| Formula | Symmetry | Case | Method | Result | experiment |
|---|---|---|---|---|---|
| SnPbZnMgTe4 | P2/m, monoclinic | - | LDA | calculated energy band gap 0.00 eV | - |
| Ga3InP3Sb | P3m1, trigonal | biaxially strained by -1.6% in the (11-20) plane | optPBE-vdW | mean atomic volume 24.2 Å^3/atom | - |
| ScFrTe2 | P63/mmc, hexagonal | - | HSE06 | calculated minimum direct band gap 1.958 eV | - |
| rutile lead(IV) oxide | - | - | r2SCAN | a 4.987 angstrom; cell length c 3.403 angstrom; calculated density 9.389 g/cm^3; nearest-neighbor distance averaged over all atoms 2.167 angstrom; average nearest-neighbor distance around Pb (CN = 6) 2.174 angstrom | a = 4.93, c = 3.37 Å (rutile), density = 9375 kg/m³, or 9.375 g/cm³ (tetragonal, 293 K) |
| Cu2RuW | Ama2, orthorhombic | - | PBEsol | room-temperature resistivity 38.3 micro-ohm cm | - |
| La4Ca2Ge2ON | I4/mmm, tetragonal | - | PBEsol | elastic stiffness constant C33 128.2 GPa; elastic stiffness constant C44 42.73 GPa; Voigt-Reuss-Hill Poisson ratio ν_VRH 0.258; speed of sound (longitudinal, polycrystalline) 4.730 km/s; v_t (polycrystal) 2.702 km/s; Debye temperature from elastic wave velocities 314.1 K | - |
| Ru3WSi4 | R3, rhombohedral | under +1.5% shear between [11-20] and [1-100] | PBEsol | electronic DOS in a window of about ±0.2 eV centered on the Fermi energy 0.572 states/eV per atom; E_strain 1.133 meV/atom; shear stress τ 1.814 GPa | - |
| Rb3Sc2AlSb3H3 | R3 | - | PBEsol | modulus of rigidity (Hill average) 8.57 GPa; isotropic Young's modulus in the Voigt–Reuss–Hill (VRH) scheme 22.71 GPa; maximum zone-centre phonon frequency ω_max of the modelled cell 1558 cm-1; ΔH_mix relative to RbScSbH (P3m1) and RbAlSbH (P3m1) 16.81 meV/atom; Voigt-Reuss-Hill Poisson ratio ν_VRH 0.326; speed of sound (longitudinal, polycrystalline) 3.054 km/s | - |
| AlMgPt6 | Fm-3m, cubic | - | HSE06 | E_form -0.77 eV/atom | - |
| lanthanum oxyiodide | P4/nmm, tetragonal | - | r2SCAN+D3(BJ) | a 4.149 angstrom; calculated density 5.932 g/cm^3; nearest-neighbor distance averaged over all atoms 2.753 angstrom | a = 4.144, c = 9.126 Å (PbFCl type) |
| TaAs | I41md | +1.5% shear strain between [001] and [110] | r2SCAN | nearest-neighbor distance averaged over all atoms 2.604 angstrom; shortest center-to-vertex distance in the Ta coordination polyhedron 2.604 angstrom; distance from Ta to its farthest first-shell neighbor 2.622 angstrom | - |
| dicopper oxide | Fm-3m, cubic | - | r2SCAN | lowest ω_opt(Γ) (< 0 if imaginary) -318.9 cm-1 | - |
| IrMo | P4/mmm, tetragonal | - | MACE-MPA-0 (machine-learned potential) | mean atomic volume 15.0 Å^3/atom | IrMo (Pmma): volume = 14.64 Å³/atom (diffraction) |
| barium hexafluoronickelate(IV) | R-3m, rhombohedral | ε_[1-100] = +1%, uniaxial | vdW-DF3-opt2 | mean atomic volume 13.6 Å^3/atom | - |
| TiSrF5 | C2/c, monoclinic | at 3 GPa | PBEsol | lowest ω_opt(Γ) (< 0 if imaginary) 31.29 cm-1 | - |
| MnSi4 | Im-3m, cubic | at the lattice parameters of MnGe4 | LDA | lowest ω_opt(Γ) (< 0 if imaginary) -126.3 cm-1 | - |
| BaPdBi2O6 | R3 | - | r2SCAN+D3(BJ)-ATM | mean atomic volume 16.3 Å^3/atom | - |
| Ni3Ti2ZrSi3 | P3m1, trigonal | biaxially strained by -1.5% in the (0001) plane | r2SCAN | strain perpendicular to the (0001) plane 1.049 % | - |
| VAuBeO4 | I-4, tetragonal | - | LDA | E_form -1.99 eV/atom | - |
| cobalt digermanide | I4/mcm, tetragonal | - | PBEsol | E_form -0.21 eV/atom | - |
| MgLa2 | Cmcm | +1% biaxial strain in the (001) plane, other dimensions held | HSE06 | calculated energy band gap 0.00 eV | - |
| cubic barium plumbate | Pm-3m, cubic | - | LDA | mean atomic volume 15.3 Å^3/atom | BaPbO3 (C2/m): volume = 15.47 Å³/atom (diffraction) |
| In2MgSeS3 | P1, triclinic | - | LDA | mean atomic volume 24.8 Å^3/atom | - |
| ordered Ga0.5Al0.5N | R3m, rhombohedral | - | PET-OMAD-S (machine-learned potential) | mean atomic volume 10.9 Å^3/atom | - |